Computed values

Within SevenNet-l3i5 (machine-learned potential), NbNi₂ [Fd-3m, no. 227] is found to have a volume per atom of 13.0 Å^3/atom.

ordered Rb₀.₅K₀.₅O [Aem2, no. 39] (1:1 superlattice) was studied in PBEsol+D3(BJ) (remark: doubtful: it includes the strain energy of another functional's geometry), where its E_form equals -1.19 eV per atom.

Within BEEF-vdW, Nb₃Ta₂Mo₂ [R-3m, no. 166] is found to have an average DOS within approximately ±0.4 eV of the Fermi level of 1.018 states/eV per atom.

CrMnAs₂ [Pmn2₁, no. 31] was studied in optB86b-vdW, where its average DOS within approximately ±0.4 eV of the Fermi level equals 0.715 states/eV per atom, its near-EF spin polarization equals -8.58 % and its largest on-site spin moment equals 2.060 μB.

Heusler Fe₂TiGe was studied in DFT-r2SCAN, where its mh* (harmonic average over directions) equals 0.384 m_0.

Sc₂HfZrN₄ [P4/mmm, no. 123] (1:1 superlattice) was studied in r²SCAN+rVV10 (remark: doubtful: it includes the strain energy of another functional's geometry), where its E_form equals -2.25 eV per atom.

Within DFT-PBEsol, LaNi₂Pb [Pmma, no. 51] is found to have a volume per atom of 19.7 Å^3/atom.

Gd₃InO [Pm-3m, no. 221] was studied in PBEsol+SOC, where its average DOS within approximately ±0.4 eV of the Fermi level equals 1.780 states/eV per atom, its largest on-site spin moment equals 6.742 μB and its maximum absolute m_orb over all atomic sites equals 0.105 μB.

Within HLE17, Ba₄AgAuO₄F₂ [C2/m, no. 12] (remark: doubtful) is found to have an electron effective mass of 1.58 m_0.

Sr₄RhAu [Pmmn, no. 59] (2:2 superlattice) was studied in DFT-r2SCAN, where its crystal density equals 5.227 g/cm^3, its mean nearest-neighbour distance equals 3.141 Å, its unit-cell edge length a equals 5.283 Å, its b lattice parameter equals 7.445 Å, its unit cell dimension c equals 10.51 Å and its Rh–neighbour distance averaged over the 8 closest atoms equals 3.167 Å.

IrRhSi₂ [P2₁/m, no. 11] (1:1 superlattice) was studied in DFT-r2SCAN, where its volume per atom equals 13.9 Å^3/atom.

Within SCAN+rVV10, CaMnAsH [P4/nmm, no. 129] is found to have a net spin moment of 0.58 μB/atom.

BaEuZn₄Si₃Ge [Amm2, no. 38] (1:1 superlattice) was studied in MACE-MPA-0 (machine-learned potential), where its G_VRH equals 36.21 GPa, its Young's modulus E in the Hill approximation equals 89.31 GPa, its largest normal-mode wavenumber at the simulation cell's Brillouin-zone center equals 332.1 cm-1, its Poisson's ratio νH in the Hill approximation equals 0.233, its polycrystalline longitudinal sound velocity equals 4.237 km s⁻¹ and its isotropic aggregate VS equals 2.499 km s⁻¹.

Within PET-OMAD-S (machine-learned potential), HfNbCSe [P-6m2] is found to have an elastic stiffness coefficient c44 of 127.3 GPa, a largest normal-mode wavenumber at the simulation cell's Brillouin-zone center of 599.3 cm-1, a Poisson's ratio νH in the Hill approximation of 0.252, a polycrystalline longitudinal sound velocity of 5.514 km s⁻¹, an isotropic aggregate VS of 3.176 km s⁻¹ and an elastic-constant Debye temperature TD of 427.2 K.

Within SevenNet-0 (machine-learned potential), ordered Zr₂Te₀.₅Se₀.₅ [C2/m, no. 12] is found to have a volume per atom of 23.3 Å^3/atom.

KNaIn₂As₂ [Cm, no. 8] (1:1 superlattice) was studied in DFT-r2SCAN, where its E_form equals -0.52 eV per atom.

Within vdW-DF-C09, lead hafnium oxide [Amm2, no. 38] is found to have an electron effective mass of 0.32 m_0.

ordered Mg₂.₅Cd₂.₅Y [Pmma, no. 51] (2:2 superlattice) was studied in PET-OMat-S (machine-learned potential), where its E_form equals -0.15 eV per atom.

Within AM05, Sc₆Ru₄FeCo [Pmmm, no. 47] (1:1 superlattice) is found to have an average DOS within approximately ±0.4 eV of the Fermi level of 0.901 states/eV per atom, a near-EF spin polarization of -25.74 % and a largest on-site spin moment of 1.825 μB.

TiNiSi-type MnNiSi was studied in DFT-r2SCAN, where its net spin moment equals 1.01 μB/atom. When it is measured, the net moment is 0.873 μB/atom.

CsRhS2 [R-3m] was studied in DFT-r2SCAN, where its E_form equals -0.89 eV per atom.

Rh₆IrPt [P4/nmm, no. 129] (2:2 superlattice) was studied in DFT-PBEsol, where its E_form equals -0.02 eV per atom.

Within optB88-vdW, copper indium ditelluride [Pmn2₁, no. 31] is found to have a volume per atom of 32.3 Å^3/atom. Experimentally, CuInTe2 (I-42d) has a volume of 29.33 Å³/atom (diffraction).

Within CHGNet 0.3.0 (machine-learned potential), ordered Mg₀.₅Zn₀.₅S [P3m1, no. 156] (3:3 superlattice) is found to have a G_VRH of 11.99 GPa, a Young's modulus E in the Hill approximation of 33.64 GPa, a Poisson's ratio νH in the Hill approximation of 0.403, a polycrystalline longitudinal sound velocity of 5.003 km s⁻¹, an isotropic aggregate VS of 2.015 km s⁻¹ and an elastic-constant Debye temperature TD of 243.9 K.

Within DFT-r2SCAN, ZrTaC₂ [R-3m, no. 166] (1:1 superlattice) is found to have a crystal density of 10.26 g/cm^3, a mean nearest-neighbour distance of 2.267 Å, a unit-cell edge length a of 3.231 Å, a unit cell dimension c of 15.91 Å, a Ta–neighbour distance averaged over the 6 closest atoms of 2.245 Å and a Zr–neighbour distance averaged over the 6 closest atoms of 2.334 Å.

SrCaAg₂As₂ [P-3m1, no. 164] was studied in DFT-HSE06, where its mh* (harmonic average over directions) equals 0.063 m_0.

K₆OSeS [P-3m1, no. 164] (2:2 superlattice) was studied in DFT-HSE06, where its median photon energy of the optical transitions equals 7.093 eV.

Within SevenNet-0 (machine-learned potential), BaPd₂Ga [R-3m, no. 166] is found to have an E_form of -0.71 eV per atom.

Zr₃Ta₃Ir₂ [R32, no. 155] was studied in vdW-DF-cx, where its average DOS within approximately ±0.4 eV of the Fermi level equals 0.824 states/eV per atom.

NbSeS [R-3m, no. 166] (2:2 superlattice) was studied in r²SCAN+D3(BJ), where its calculated energy band gap equals 0.00 eV.

B2 VRu was studied in PBEsol+SOC, where its average DOS within approximately ±0.4 eV of the Fermi level equals 1.631 states/eV per atom.

ordered Ba₀.₅Sr₀.₅S₃ [C2, no. 5] (1:1 superlattice) was studied in DFT-PBEsol, where its volume per atom equals 25.7 Å^3/atom.